NbPSe in Immm by HSE06 → density 6.53 g/cm³
NbSe2Br2 in C2/m by HSE06 → calculated band gap 1.5 eV
PdSeS in P212121 by r²SCAN → volume 22 Å³/atom
Zr2HS3Br3 in Cm by DD-RSH-CAM with spin-orbit coupling → calculated band gap 3.8 eV
zinc-blende BP in F-43m by HSE06 → calculated least direct gap 4.35 eV, density 3.00 g/cm³, energy above competing phases -303 meV/atom; vs expt.: density 2.97 g/cm³ (sphalerite, theoretical (X-ray) density); BP (F-43m): smallest direct gap 4.25 eV (film, photo- and electroreflectance)
NaZr2N3 in C2/m by r²SCAN, of the electrons alone → refractive index 2.995, birefringence 0.102
NiSi2P3 in I-4m2 by r²SCAN → energy of formation -0.2 eV/atom
filled skutterudite BaIr4As12 by a learned potential, Reuss's bound at 300 K, on a structure that the potential relaxed and DFT didn't → Reuss bulk modulus at 300 K by a learned potential 134.5 GPa
KFeSe2 in C2/c by r²SCAN+rVV10 → mean electron mass 4.46 m_e
Cd3BeTe4 in P-43m by r²SCAN → energy of formation -0.5 eV/atom
NaBiTi2O6 in R32 by HSE06 → energy of formation -2.5 eV/atom
Cs3VO4 in Imm2 by r²SCAN+rVV10 → energy of formation -2.4 eV/atom